Experiment gives TlInSe2 (I4/mcm) a volume of 27.90 Å³/atom (diffraction). PET-MAD-S 1.6 (machine-learned potential) gives tetragonal thallium indium diselenide a volume of 29 Å³ per atom.
Experimentally, unstrained CaCN2 (R-3m) has a volume of 14.54 Å³/atom (diffraction). PBEsol predicts that CaCN2 (R-3m) (-0.75% biaxial strain in the (0001) plane) has a volume of 14 Å³ per atom.
r²SCAN predicts that LuRu2Sn (Fm-3m, No. 225) has a volume of 17 Å³ per atom.
In the lab, Ca3GeN (Pm-3m) shows a volume of 21.53 Å³/atom (diffraction). PET-OMat-S (machine-learned potential) predicts that Ca3GeN (Pm-3m) has a volume of 22 Å³ per atom.